First-principles data

crystal & space group & system & measured & theory & calculated band gap [eV] \\
\hline
rutile GeO2 & P42/mnm, No. 136 & - & band gap 4.68 eV (rutile, 10 K, optical absorption) & HSE06 & 3.5 \\
AgCl2Rb & P-3m1, No. 164 & - & - & HSE06@PBE & 4.1 \\
Sn4PbGe5 & R3m & - & - & PBEsol & 0.0 \\
C2ScTa & P63/mmc, No. 194 & -1% (11-20) biaxial strain & - & PBE & 0.0 \\
tetragonal C2Sr & I4/mmm, No. 139 & uniaxial [110] strain of +3% & - & GW (G0W0 from PBE) & 3.6 \\
Co2NbRh & P4/mmm, No. 123 & - & - & PBEsol & 0.0 \\
Ga2AlN2As & P3m1 & +3.6% uniaxial strain along [11-20], other dimensions held & - & PBE & 0.0 \\
InSn3 & Fm-3m, No. 225 & - & - & revPBE & 0.0 \\